Computed values

compound  symmetry  case  theory  remark  result  observed
AgCu$_3$Au$_2$Sn$_2$  Amm2, orthorhombic  constrained to the AgCu$_3$Ni$_2$Sn$_2$ lattice  GGA-PBE  -  density of states within about 0.2 eV of the Fermi energy 0.250 states/eV per atom  -
Zn4VN4  P-43m  -  WC  -  density of states within about 0.2 eV of the Fermi energy 0.389 states/eV per atom; DOS spin polarization near E$_F$ 61.72 %; maximum spin magnetic moment on a single atom 0.756 μB  -
ScBi$_2$FeO$_6$  R3, rhombohedral  +1% equibiaxial strain in (0001)  GGA-PBEsol  -  mean atomic volume 13.1 Å^3/atom  -
monoclinic Sr$_2$ZnWO$_6$  -  uniaxial strain ε = +1.5% along [010]  GGA-PBEsol  -  maximum first-shell W–neighbour separation r$_{max}$ 1.932 Å; average strain perpendicular to the loading direction -0.442 %  -
Sn2CsAsBr2  P-6m2  -  GGA-PBE  -  bulk modulus B$_0$ 26 GPa  -
RhSn  P2$_1$3, cubic  -  rSCAN  doubtful  density of states within about 0.2 eV of the Fermi energy 0.229 states/eV per atom  -
MnCl$_2$  C2/m, monoclinic  -  DFT-LDA  -  maximum spin magnetic moment on a single atom 4.258 μB  -
fluorite-type SnO$_2$  -  -  GGA-PBE  -  E$_f$ -1.40 eV/atom  SnO2 (rutile, P42/mnm): formation enthalpy -138.8 kcal/mol
Cu$_2$O  Pn$\bar{3}$m, cubic  +3% strain along [111], no Poisson relaxation  GW (G₀W₀@PBE)  doubtful: the result may have an error that comes from the set-up or the analysis  theoretical band gap 1.21 eV  unstrained Cu2O (cuprite, Pn-3m): band gap 2.17 eV
WS2  -  sheet, on the lattice of WSe2  r2SCAN meta-GGA  -  IP 5.64 eV  -
TiO$_2$  P3$_2$21, trigonal  -  r2SCAN meta-GGA  -  mean atomic volume 19.8 Å^3/atom  TiO2 (P42/mnm): volume 10.40 Å³/atom (diffraction)
rock-salt AgF  Fm$\bar{3}$m, cubic  -  PET-OMat-S (machine-learned potential)  -  mean atomic volume 15.8 Å^3/atom  volume 14.89 Å³/atom (diffraction)
TiCo$_2$Bi  Fm$\bar{3}$m, cubic  -  r2SCAN meta-GGA  -  mean atomic volume 14.4 Å^3/atom  -
RuMnO$_4$  Pmmm, orthorhombic  ε$_{biax}$ = -3% in the (001) plane, all other strains zero  GGA-PBEsol  -  density of states within about 0.4 eV of the Fermi energy 0.527 states/eV per atom; DOS spin polarization near E$_F$ 0.57 %; maximum spin magnetic moment on a single atom 2.343 μB; strain energy per atom 41.35 meV atom⁻¹; ⟨σ$_∥$⟩ (tension positive) -23.38 GPa  -
Fe$_2$Ni  I4/mmm, tetragonal  I4/mmm symmetry prior to optimization  GGA-PBE  -  lattice parameter along the a axis 2.502 Å; unit cell dimension c 11.04 Å; ρ 8.194 g cm⁻³; mean NN distance 2.502 Å; minimum pair distance r$_{min}$ around Ni sites 2.502 Å  -
wurtzite InP  -  -  GGA-PBEsol  -  elastic tensor component C$_{33}$ 131.8 GPa; elastic tensor component C$_{44}$ 26.71 GPa; polycrystalline Poisson's ratio ν (Hill average) 0.294; calculated Vickers hardness (empirical relation) 4.863 GPa; longitudinal sound speed in the polycrystalline material 4.802 km s⁻¹; isotropic aggregate V$_S$ 2.595 km s⁻¹  InP (F-43m): Poisson's ratio 0.36, microindentation hardness 540 kgf/mm², or 5.3 GPa, longitudinal speed of sound 5.16 km/s; InP (zincblende, F-43m): transverse speed of sound 3.1 km/s (300 K)
wurtzite AlAs  P6$_3$mc, hexagonal  constrained to the GaAs lattice  GFN1-xTB (tight binding)  -  bulk modulus B$_0$ 33 GPa  unstrained AlAs (zincblende, F-43m): bulk modulus 77 GPa
Co$_3$Cu$_3$Sn$_2$  Pmm2, orthorhombic  +2.4% strain along [100], no Poisson relaxation  GGA-PBEsol  -  magnetization M 0.35 μB/atom  -
KBiO$_2$  R$\bar{3}$m, rhombohedral  external pressure of 5 GPa  HSE06@PBE  -  theoretical band gap 1.93 eV  -
FePdB$_2$  Amm2, orthorhombic  -  GGA-PBE  -  mean atomic volume 9.3 Å^3/atom  -
CoCu  P$\bar{6}$m2, hexagonal  -1.6% equibiaxial strain in (11$\bar{2}$0)  WC  -  density of states within about 0.2 eV of the Fermi energy 0.930 states/eV per atom; ⟨v$_F$⟩ 3.403 10⁵ m/s; DOS spin polarization near E$_F$ -64.24 %; maximum spin magnetic moment on a single atom 1.611 μB  -
In$_2$GaAlO$_6$  P$\bar{6}$m2, hexagonal  +1% equibiaxial strain in (11$\bar{2}$0)  DFT-LDA  -  mean atomic volume 11.2 Å^3/atom  -
Hf$_4$Al$_2$CN  P$\bar{3}$m1, trigonal  +1% equibiaxial strain in (0001)  DFT-LDA  -  density of states within about 0.2 eV of the Fermi energy 0.350 states/eV per atom; strain energy per atom 2.773 meV atom⁻¹; ⟨σ$_∥$⟩ (tension positive) 2.931 GPa  -
TiNb2MoC2  Cm  -  MACE-MPA-0 (machine-learned potential)  -  Voigt–Reuss–Hill shear modulus 62.14 GPa; Hill-averaged Young's modulus 170.2 GPa  -